{"formula": "O4PaPr", "sg": "I4_1/amd", "xc": "DFT-r2SCAN", "V/N [Å3/atom]": 14}
{"formula": "N4Si3", "sg": "C2/m", "measured": "N4Si3 (P63/m): volume 10.42 Å³/atom (diffraction)", "xc": "DFT-r2SCAN", "V/N [Å3/atom]": 12}
{"formula": "Ir4Ru", "sg": "I4/m", "xc": "DFT-r2SCAN", "V/N [Å3/atom]": 14}
{"formula": "As4Ge3Mn17", "sg": "P4mm", "xc": "DFT-r2SCAN", "V/N [Å3/atom]": 16}